DFT results

Compound & Symmetry & Case & Theory & Remark & Result & experiment \\
\hline
ilmenite-type CaSnO₃ & - & +0.5% uniaxial strain along [0001] & PET-OMAD-S (machine-learned potential) & - & volume 13.4 Å³ per atom & unstrained CaSnO3 (R-3): volume 13.29 Å³/atom (diffraction) \\
CaGe2 & P-3m1 & - & DFT-PBEsol & - & volume 22.5 Å³ per atom & - \\
GeSi₂O₆ & C2, #5 & - & GLLB-SC & doubtful & hole mass (harmonic mean over directions) 3.986 m_e & - \\
HfV₂O₆ & C222, #21 & - & DFT-PBE & - & density of states within about 0.2 eV of the Fermi level 0.243 states/eV per atom; spin polarisation near the Fermi level 96.41 % & - \\
K₂Se₃ & Cmc2₁, #36 & -2% biaxial strain in the (010) plane & DFT (LDA) & doubtful & hole mass (harmonic mean over directions) 0.515 m_e & - \\
BiCu₂Sn & Pmmn, #59 & - & DFT-PBEsol & - & density 9.209 g/cm³; mean distance to the nearest neighbour 2.626 Å; lattice constant a 4.096 Å; lattice constant b 6.643 Å; lattice constant c 6.027 Å; mean distance from the Bi site to its 12 nearest neighbours 3.217 Å & - \\
KGaSnO₄ & P6₃, #173 & - & DFT (LDA) & - & mean electron mass 0.34 electron masses & - \\
NaAgSe & P4/nmm, #129 & - & PET-OMat-S (machine-learned potential) & without LO-TO splitting & top optical phonon 157 cm⁻¹ & - \\